Simulation summary

| Compound | Symmetry | Case | Method | EA [eV] | observed |
|---|---|---|---|---|---|
| SiGe | Imm2 | (110) surface, 6.9 Å film, hydrogen-capped | DFT (PBE) | 3.48 | - |
| hexagonal gallium phosphide | - | (11-20) facet, 5.7-Å-thick slab | DFT-LDA | 4.87 | GaP (F-43m): electron affinity = 4 eV (300 K) |
| monoclinic K1 S2 Sb1 | C2/c, No. 15 | (001) facet, 5.9-Å-thick slab | r2SCAN+rVV10 | 3.37 | - |
| β-gallium(III) oxide | - | (100) facet, 6.0-Å-thick slab | DFT (PBEsol) | 4.87 | electron affinity = 4 eV (single crystal, (100) face, photoemission spectroscopy) |